Computed values

PET-OMat-S (machine-learned potential) run on MoWGe (P3m1, no. 156) (remark: without LO-TO splitting) finished: highest phonon wavenumber at q = 0 (without LO–TO splitting) = 231 cm^-1
DFT-PBEsol run on BAl2PAs2 (P3m1) finished: polycrystalline transverse sound velocity = 3.791 km/s, elastic Debye temperature θD = 469.8 K
DFT-PBEsol run on NiTa₃ (Pm3̄m, no. 221) (remark: without LO-TO splitting) finished: highest phonon wavenumber at q = 0 (without LO–TO splitting) = 196 cm^-1
PET-OMat-S (machine-learned potential) run on zinc-blende AlAs (F-43m) finished: V/N = 24 Å³/atom [experimental value: volume 22.67 Å³/atom (diffraction)]